Computed values

formula	space group	case	measured	method	remark	result
Sr2BeBr6	C2	-	-	r²SCAN+U ΔSCF, scaled to measurement	-	estimated lowest Eu²⁺ 4f→5d absorption energy 3.12 eV
La₃CuGeSe₇ (0001)	P6₃, #173	-	-	r²SCAN	may be polar	surface energy σ 0.61 J m-2
Cs₃Rh₂I₉	P3̄m1, #164	-	-	r²SCAN+rVV10	-	volume 37.9 Å³/atom
powellite (CaMoO₄)	-	-	formation enthalpy = -1546 kJ/mol (298 K, Kubaschewski's thermochemical tables)	r²SCAN	-	ΔE_f -2.75 eV/atom
Ba₂YO₃F	P4/nmm, #129	-	-	r²SCAN	-	ΔE_f -3.47 eV/atom
BiCdO2I	Amm2	-	-	r²SCAN with spin-orbit coupling	-	r2SCAN spin splitting at the valence band maximum 23 meV; r2SCAN Rashba coefficient α_R at the valence band maximum 0.24 eV Å; r2SCAN share of the spin texture along one axis near the VBM 80 %; overall proportion of VBM spin polarization along one axis from r2SCAN 79 %; spin splitting at the bottom of the conduction band with the r2SCAN meta-GGA 106 meV
NaLuO₂ (0001)	R3̄m, #166	-	-	r²SCAN	-	surface energy σ 1.01 J m-2
⅔ CH3 + ⅓ Br on Si(111) at −2% strain	-	-	-	VASP (PBE)	counted from the hydrogen-terminated face	surface stress change Δτ -0.603 N/m
KNa₅O₃	P4/nmm, #129	-	-	r²SCAN	-	volume 14.6 Å³/atom
AlHF₂	C2, #5	-	-	r²SCAN+rVV10	-	magnetic moment 0.00 μ_B/atom
BaRhGa	P4/nmm	-	-	PBE	-	ΔE_f -0.58 eV/atom
La₂Pt₂H (013)	Amm2, #38	-	-	r²SCAN+rVV10	-	surface energy σ 1.06 J m-2
ThTeF₂	I4̄m2, #119	-	-	r²SCAN+D4	-	volume 23.4 Å³/atom
BaLa₂O₂F₄	P3̄m1, #164	-	-	r²SCAN+rVV10	-	volume 16.9 Å³/atom
K₂NiF₆	Fm3̄m, #225	temperature: 1600	-	PET-MAD, by classical dynamics at 300 K	-	coefficient of linear thermal expansion (CLTE) at 300 K from MD simulations using a universal machine-learning potential 55.2 ×10⁻⁶ K⁻¹
Si: the Si(001) surface with 1 Ga and 3 H added, structure e6d8ba	-	-	-	our DFT code (PBEsol)	-	E − E_start -0.80 eV
Sr₆Ni₄Ga₂O₁₇	P6̄, #174	-	-	r²SCAN+U	-	volume 12.8 Å³/atom
Ga₂UO₆	Cm, #8	-	-	r²SCAN+rVV10	-	ΔE_f -2.53 eV/atom
CsSrPd₃Sb₃	C2/m, #12	-	-	r²SCAN+rVV10	-	volume 26.6 Å³/atom
KB3Cl3	R-3	-	-	r²SCAN	-	magnetic moment 0.00 μ_B/atom
AcPtIn (112̄1)	P6̄2m, #189	-	-	RPBE	-	RPBE adsorption energy of H -0.18 eV
Sc₂CO (101)	I4₁/amd, #141	-	-	r²SCAN	-	surface energy σ 1.65 J m-2
Au deposited at 318 K and 0.05 ML/s on Pd(100) under −2% strain	-	-	-	PBE barriers and bonds in kinetic Monte Carlo	-	log₁₀ of the island density N in cm⁻² 12.47; share of the seed surface remaining bare after 1 ML of growth 3.01 %
TbNi₃CuSn (0001)	R3m, #160	-	-	RPBE	on the Ni side of (0001), nearest to Ni	RPBE energy barrier for dissociative chemisorption of CO(g) 0.81 eV; dissociation barrier of adsorbed CO (RPBE) 2.50 eV; RPBE energy of the CO dissociation transition state relative to the gas-phase molecule and clean surface 0.81 eV; RPBE energy of CO fragments coadsorbed on neighboring sites 0.72 eV
LiCe₃N₃Te₂	R3m, #160	-	-	r²SCAN+rVV10	-	calculated density 6.67 g/cm³; energy relative to competing phases 108 meV/atom; cohesive energy per atom 5.39 eV/atom
GdRu2GeC	Cmcm	-	-	r²SCAN	-	ΔE_f -0.53 eV/atom
SrCuPS₄	Cc, #9	-	-	r²SCAN	-	theoretical VBM–CBM gap 1.64 eV
CaY₂Pd₂	C2/m, #12	-	-	r²SCAN	-	magnetic moment 0.03 μ_B/atom
Mg₄CdO₅	C2/m, #12	-	-	r²SCAN	-	volume 10.1 Å³/atom
Ir₆Sn₅B₂ (101̄0)	P6̄2m, #189	-	-	r²SCAN	-	surface energy σ 1.26 J m-2
Cs2KPd2	R-3	-	-	r²SCAN	-	ΔE_f 0.14 eV/atom
CsRh2SbAs	I4mm	-	-	PBE	-	magnetic moment 0.00 μ_B/atom